[EAM (force field)] CoAgAl (F-43m, cubic) (remark: not the ground state): c11 = 93.22 GPa, c12 = 99.20 GPa, c44 = -31.94 GPa
[r2SCAN+rVV10] V3Al (Pm-3n), no spin (remark: doubtful: it includes the strain energy of another functional's geometry): energy relative to the ferromagnetically initialized configuration = 16.26 meV per V atom
[PET-MAD-S 1.6 (machine-learned potential)] TaNbC2 (P-6m2): lowest optical-branch frequency at the BZ center (negative for an imaginary mode) = 104.3 1/cm
[DFT (PBE)] InAu3O2 (Pmma): bulk modulus B = 51 GPa
[PET-OMat-S (machine-learned potential)] Rb4Au6S5 (P31m): G_Hill = 3.32 GPa, polycrystalline Young's modulus (Hill) = 8.94 GPa, c11 = 14.82 GPa, c12 = 9.43 GPa, c13 = 6.95 GPa, c33 = 12.11 GPa
[r2SCAN meta-GGA] BiScAlN3 (P3m1, trigonal): crystallographic density D_x = 7.421 g/cm^3, avg. NN distance r_NN = 2.226 Å, length of lattice vector a = 3.209 Å, c-axis length = 8.105 Å, mean distance between the bismuth site and the 6 closest atoms = 2.516 Å
[DFT (PBEsol)] ZnBi2SiO6 (R3, rhombohedral): average volume per atom = 11 Å³/atom
[DFT (PBE)] Al3Sb2Bi (I-4m2, tetragonal): bulk modulus B = 46 GPa
[r2SCAN meta-GGA] Al3B5N8 (Pmm2, orthorhombic): electron effective mass = 0.67 m0
[DFT (PBE)] ordered In0.125Ga0.25Al0.625N (P-42m, tetragonal): length of lattice vector a = 4.521 Å, c-axis length = 9.012 Å, crystallographic density D_x = 4.519 g/cm^3, avg. NN distance r_NN = 1.933 Å
[DFT (PBE)] NiPt (R-3m), spins ferromagnetic: D(E) averaged from about 0.4 eV below to about 0.4 eV above E_F = 1.382 states/eV per atom, spin polarization around the Fermi energy = -51.48 %, largest on-site spin moment = 0.826 μ_B; vs observed: Ni0.5Pt0.5 (alloy, Fm-3m): ordered moment = 0.28 μB (for Ni, magnetic diffuse neutron scattering)
[r2SCAN meta-GGA] TaNbAsP (Pmm2), -0.75% biaxial strain in the (001) plane (remark: doubtful): D(E) averaged from about 0.2 eV below to about 0.2 eV above E_F = 0.104 states/eV per atom
[PET-OMat-S (machine-learned potential)] Ag3TaSe2Te2 (Cmm2, orthorhombic): bulk modulus B = 19 GPa
[rSCAN] ordered PbS0.4Se0.2Te0.4 (R3m, rhombohedral) (remark: doubtful: it includes the strain energy of another functional's geometry): ΔH_f = -0.4 eV atom⁻¹
[DFT-LDA] Zr3Ge3N8 (C2, monoclinic), +0.5% biaxial strain in the (100) plane: electron effective mass = 0.64 m0
[PET-OMAD-S+D3(BJ) (machine-learned potential)] scrutinyite (lead dioxide), +2% biaxial strain in the (100) plane, other dimensions held (remark: without LO-TO splitting): ω_max(Γ) = 571 1/cm; vs observed: unstrained PbO2 (P42/mnm): highest zone-centre phonon = 653 cm⁻¹ (Raman)
[PET-MAD-S 1.6 (machine-learned potential)] Ba2BiTaO6 (R-3, rhombohedral), +1% biaxial strain in the (0001) plane: average volume per atom = 16 Å³/atom
[vdW-DF-cx] MnZrO2Br2 (Pmm2, orthorhombic): largest on-site spin moment = 4.384 μ_B
[DFT (PBEsol)] Sr2PbZrO6 (Fm-3m, cubic), at 7.5 GPa: calculated smallest direct gap = 3.259 eV
[DFT-LDA] Pt2PAsSe6 (Cm, monoclinic) (remark: doubtful: it includes the strain energy of another functional's geometry): ΔH_f = -0.1 eV atom⁻¹
[DFT (PBE)] Cr2OSeBr2 (Pmm2, orthorhombic) (remark: doubtful: it includes the strain energy of another functional's geometry): ΔH_f = -0.9 eV atom⁻¹
[Tersoff (force field)] ordered Si0.125Ge0.875 (P3m1, trigonal): average volume per atom = 22 Å³/atom
[DFT (PBEsol)] vacancy-ordered double perovskite cesium tellurium chloride (Fm-3m, cubic), at 3 GPa: calculated smallest direct gap = 2.575 eV
[HSE06@PBE] In2O3 (Pbcn), +4.5% shear strain between [010] and [100]: calculated bandgap = 2.1 eV; vs observed: unstrained In2O3 (bixbyite, Ia-3): optical gap = 3.71 eV
[DFT (PBEsol)] alpha-zirconium, +2% uniaxial strain along [11-20], other dimensions held: D(E) averaged from about 0.2 eV below to about 0.2 eV above E_F = 1.038 states/eV per atom, average electron speed at the Fermi level = 3.272 10⁵ m/s, strain energy = 3.628 meV/atom, uniaxial normal stress (compression negative) = 2.661 GPa
[DFT-LDA] cubic barium titanate (Pm-3m, cubic), -3% uniaxial strain along [111]: strain energy = 12.19 meV/atom, uniaxial normal stress (compression negative) = -10.76 GPa
[HSE06@PBE] ordered Ga0.5Al0.5P0.25As0.75 (P-4m2, tetragonal), +0.5% biaxial strain in the (001) plane: calculated smallest direct gap = 1.913 eV
[PET-MAD-S 1.6 (machine-learned potential)] BaSb2O6 (P-31m): average volume per atom = 16 Å³/atom; vs observed: volume = 15.59 Å³/atom (294 K, diffraction)
[HSE06 hybrid DFT] ordered MgS0.2Te0.8 (R3m, rhombohedral): calculated bandgap = 2.7 eV
[DFT (PBE)] MgZnF4 (Cmmm): electron effective mass = 0.51 m0
[MACE-MPA-0+D3(BJ) (machine-learned potential)] In3GaAlSb5 (R3m): lowest optical-branch frequency at the BZ center (negative for an imaginary mode) = 25.46 1/cm
[PET-OMat-S (machine-learned potential)] wurtzite InP (P63mc): ΔH_f = -0.2 eV atom⁻¹; vs observed: InP (F-43m): formation enthalpy = -75 kJ/mol (298 K, thermochemical tables)